First-principles data

When a sheet of V2S3Se (+4% biaxial strain in its plane) is calculated with r2SCAN+rVV10, the maximum local spin moment is 1.161 Bohr magnetons.
We ran DFT-PBE on W2Co3Si (P63/mmc) and found that its maximum local spin moment is 0.000 Bohr magnetons.
When CrLiCs₂F₆ (P3̄m1, no. 164) is calculated with DFT-r2SCAN, the maximum local spin moment is 2.860 Bohr magnetons.
When Ni₅B₃O₉F (Cm, no. 8) is calculated with DFT-r2SCAN, the maximum local spin moment is 1.710 Bohr magnetons.
We ran PBE+U on Cs4Ni3ZnF12 (R-3m) and found that its maximum local spin moment is 1.840 Bohr magnetons.
We ran PBE+U on Ti₄Ni₃PbO₁₂ (Im3̄, no. 204) and found that its maximum local spin moment is 1.780 Bohr magnetons.
When TiHfFe₂O₆ (R3, no. 146) (pressure: 4.5 GPa) is calculated with DFT (LDA), the maximum local spin moment is 0.000 Bohr magnetons.
We ran PBE+U on Ti9MnO20 (C2/m) and found that its maximum local spin moment is 3.080 Bohr magnetons.
When Fe₅TlO₈ (C2/m, no. 12) is calculated with DFT-r2SCAN, the maximum local spin moment is 3.940 Bohr magnetons.
We ran DFT (LDA) on Au₃Pd₂Pt₂Rh (P2/m, no. 10) (remark: doubtful) and found that its maximum local spin moment is 0.000 Bohr magnetons.
We ran DFT-PBEsol on HfVSe4 (P2/m) (+0.75% biaxial strain in the (100) plane) and found that its maximum local spin moment is 1.565 Bohr magnetons.
When TaVO₄ (P4̄m2, no. 115) is calculated with AM05, the maximum local spin moment is 1.838 Bohr magnetons.
When SbFeO₃ (R3c, no. 161) is calculated with DFT-PBEsol, the maximum local spin moment is 3.625 Bohr magnetons.
We ran DFT-r2SCAN on MnCoF4 (P-4m2) and found that its maximum local spin moment is 4.630 Bohr magnetons.
We ran RPBE on a sheet of CrSiTe3 and found that its maximum local spin moment is 2.894 Bohr magnetons.
When a two-dimensional (2D) nanosheet of CeTe₃ (biaxial in-plane strain ε = -2%) is calculated with DFT-PBE, the maximum local spin moment is 0.643 Bohr magnetons.
We ran DFT-PBEsol on Ga₄Mn (Im3̄m, no. 229) (+1.2% (001) biaxial strain) and found that its maximum local spin moment is 1.072 Bohr magnetons and its half-trace of the in-plane stress tensor (compression negative) is 2.355 GPa. In the lab, Ga4Mn (Im-3m) shows an ordered moment of 0.8 μB (for Mn, at 1.5 K, by neutron powder diffraction, on a polycrystal).
When ZnGdPO (R3̄m, no. 166) (uniaxially strained by +0.5% along [11̄00]) is calculated with DFT-PBEsol, the maximum local spin moment is 6.763 Bohr magnetons, the strain-induced change in total energy is 0.182 meV atom⁻¹ and the uniaxial normal stress (compression negative) is 0.800 GPa.
When V₂PbTlF₉ (C2/c, no. 15) is calculated with DFT-r2SCAN, the maximum local spin moment is 1.890 Bohr magnetons.
When Mn5O8 (C2/m) is calculated with DFT-r2SCAN, the maximum local spin moment is 4.191 Bohr magnetons. When it is measured, the ordered moment is 2.4 μB (for Mn, 9 K, neutron powder diffraction).
When Ga₂Co₃Eu (P6/mmm, no. 191) is calculated with PBE+U, the maximum local spin moment is 6.730 Bohr magnetons.
We ran PBE+U on Fe2Co2MnO8 (C2221) and found that its maximum local spin moment is 4.310 Bohr magnetons.
When V₃Ag₂La₂O₁₀ (I4/mmm, no. 139) is calculated with DFT-r2SCAN, the maximum local spin moment is 1.000 Bohr magnetons.
When MnPdNaF₆ (P4₂nm, no. 102) is calculated with DFT-r2SCAN, the maximum local spin moment is 4.450 Bohr magnetons.